Computed values

1. Hf3ZrO8 in Pmm2, +2.25% biaxial (100) strain at constant perpendicular cell length: WC reciprocal of the direction-averaged inverse hole effective mass 1.226 m0
2. wolframite NiWO4: DFT-PBE (remark: doubtful) reciprocal of the direction-averaged inverse hole effective mass 2.444 m0
3. ZrHfSiO6 in P2, uniaxially strained by +4.5% along [010]: DFT (LDA) (remark: doubtful) reciprocal of the direction-averaged inverse hole effective mass 2.286 m0
4. NaZnVO4 in Cmcm: rev-vdW-DF2 (remark: doubtful) reciprocal of the direction-averaged inverse hole effective mass 2.977 m0
5. Ca2TiZrO6 in P4/mmm, under 4 GPa pressure: DFT-PBEsol (remark: doubtful) reciprocal of the direction-averaged inverse hole effective mass 1.262 m0
6. K3Li3Bi2 in P-6m2: DFT-PBEsol (remark: doubtful: the gap is so narrow that the bands may be inverted) reciprocal of the direction-averaged inverse hole effective mass 0.173 m0
7. CaPbZr2O6 in Pmm2: DFT-PBEsol (remark: doubtful) reciprocal of the direction-averaged inverse hole effective mass 2.627 m0
8. Li2TaNbO6 in R-3, -1% equibiaxial strain in (0001): DFT-PBE reciprocal of the direction-averaged inverse hole effective mass 1.691 m0
9. Cd4HgTe5 in Imm2, +1.5% strain along [100], no Poisson relaxation: DFT (LDA) reciprocal of the direction-averaged inverse hole effective mass 0.080 m0, strain energy 1.650 meV atom⁻¹, uniaxial normal stress (compression negative) 1.045 GPa
10. Pb2HfTiO6 in Pmm2, +1.6% biaxial (001) strain at constant perpendicular cell length: DFT-PBE (remark: doubtful) reciprocal of the direction-averaged inverse hole effective mass 0.605 m0
11. Si5GeN8 in Cc, uniaxially strained by -1.6% along [100]: revPBE+D3(BJ) (remark: doubtful) reciprocal of the direction-averaged inverse hole effective mass 1.447 m0
12. HfF2I2 in Cmmm, under 1.5 GPa pressure: DFT (LDA) reciprocal of the direction-averaged inverse hole effective mass 0.614 m0
13. wurtzite CdTe in P63mc, +3% biaxial (0001) strain at constant perpendicular cell length: DFT-PBE reciprocal of the direction-averaged inverse hole effective mass 0.112 m0, strain energy 14.30 meV atom⁻¹, ⟨σ∥⟩ (tension positive) 2.146 GPa [measured: unstrained CdTe (F-43m): hole mass = 0.72 mₑ (of the heavy hole)]
14. Mg2Sn2S3Se in Cm: DFT (LDA) reciprocal of the direction-averaged inverse hole effective mass 0.512 m0
15. GaAl3PSb2As in Pm: DFT-PBEsol reciprocal of the direction-averaged inverse hole effective mass 0.224 m0
16. MgCdGa4O8 in F-43m: DFT-PBEsol (remark: doubtful) reciprocal of the direction-averaged inverse hole effective mass 3.402 m0
17. GeSnSi4N8 in P1, uniaxially strained by -1.2% along [100]: DFT-PBEsol (remark: doubtful) reciprocal of the direction-averaged inverse hole effective mass 1.237 m0
18. Rb3Sb2Cl9 in P321: DFT-PBEsol reciprocal of the direction-averaged inverse hole effective mass 0.813 m0
19. Au2BiAlO4 in P-3m1: vdW-DF-cx reciprocal of the direction-averaged inverse hole effective mass 0.459 m0
20. AuBiF4 in Cmmm: optB88-vdW (remark: doubtful) reciprocal of the direction-averaged inverse hole effective mass 2.728 m0
21. MgZn3O4 in P3m1, -3% equibiaxial strain in (0001): PBE+D4 reciprocal of the direction-averaged inverse hole effective mass 0.781 m0
22. HfGeSi2O8 in Pm: optB86b-vdW reciprocal of the direction-averaged inverse hole effective mass 1.647 m0
23. W4S5Se3 in P3m1, -1% equibiaxial strain in (0001): PBE+D3(BJ) reciprocal of the direction-averaged inverse hole effective mass 1.044 m0, strain energy 3.232 meV atom⁻¹, ⟨σ∥⟩ (tension positive) -2.809 GPa
24. RbCdI3 in P63mc: DFT-r2SCAN (remark: doubtful) reciprocal of the direction-averaged inverse hole effective mass 0.758 m0
25. rock-salt SrSe in Fm-3m: DFT-r2SCAN reciprocal of the direction-averaged inverse hole effective mass 0.467 m0, temperature of fusion (T_fus) 2485 K [measured: melting point = 1873 K (phase diagram)]
26. InGaN2 in R3m: mBJ reciprocal of the direction-averaged inverse hole effective mass 0.411 m0
27. Rb4Pd3Ni3S8 in C2, +2% biaxial strain in the (001) plane: DFT-r2SCAN (remark: doubtful) reciprocal of the direction-averaged inverse hole effective mass 2.671 m0
28. TiO2 in Pnma, +1.5% equibiaxial strain in (001): GFN1-xTB (tight binding) (remark: doubtful: it relaxed to a cell whose proportions differ from the given one's by over 8%) reciprocal of the direction-averaged inverse hole effective mass 1.260 m0, strain energy 1.094 meV atom⁻¹, ⟨σ∥⟩ (tension positive) 0.813 GPa [measured: unstrained TiO2 (anatase, I41/amd): hole mass = 0.8 m_e]
29. W4S7Se in P3m1: rev-vdW-DF2 reciprocal of the direction-averaged inverse hole effective mass 0.901 m0
30. InGaSSe in R3m: LDA (VWN) reciprocal of the direction-averaged inverse hole effective mass 0.200 m0
31. InGa3Se3S in P3m1: rev-vdW-DF2 reciprocal of the direction-averaged inverse hole effective mass 0.183 m0
32. CO2 in P6222: rev-vdW-DF2 (remark: doubtful) reciprocal of the direction-averaged inverse hole effective mass 1.763 m0